With r2SCAN meta-GGA, we obtain for an arsenic substitutional on phosphorus (AsP) in cobalt phosphoselenide in Pca2_1 (1 out of 8) a substitution energy E_sub of 0.35 eV.
Calculations on a neutral zinc vacancy defect (Va_Zn) in VPd2Zn in P4/mmm (32-atom cell, chemical potentials of the pure elements) with HSE06 hybrid DFT (remark: doubtful: it includes the strain energy of another functional's geometry) yield a defect formation enthalpy ΔHf of 1.74 eV.
Calculations on a zinc substitutional on magnesium (ZnMg) in MgZr2In in P4/mmm (1 out of 8) with r2SCAN meta-GGA yield a cell parameter a of 4.420 Å, a c of 4.429 Å, an average distance from the dopant site to its 12 nearest neighbors of 3.088 Å and a per-atom volume change ΔV/V0 of -0.918 %.
Calculations on Zr2TiS3Se3 in R3 with rev-vdW-DF2 yield a median of the energy distribution of optical transitions of 1.801 eV.
With GW (G₀W₀@r2SCAN), we obtain for MgZnO2 in I-42d (under +0.75% of biaxial strain in the (001) plane) a theoretical largest energy gap near the Fermi level of 4.074 eV and a theoretical occupied-unoccupied gap of 4.074 eV. Experimentally, MgZnO2 (alloy, P63mc) has a band gap of 4.5 eV (film).
With DFT (PBEsol), we obtain for a gallium substitutional on boron (GaB) in Pd2B in Pnnm (1 out of 8) a density of states within about 0.4 eV of the Fermi energy of 0.269 states/eV per atom.
With r2SCAN+rVV10, we obtain for CdSnO3 in Pnma a volume of 12.0 Å³/atom.
With HSE06 hybrid DFT, we obtain for Ni substituting for Pt (next to 1 Mg and 11 Pt) in MgPt8 in I4/mmm (1 in 24) (remark: doubtful: it includes the strain energy of another functional's geometry) a substitution energy E_sub of 0.47 eV.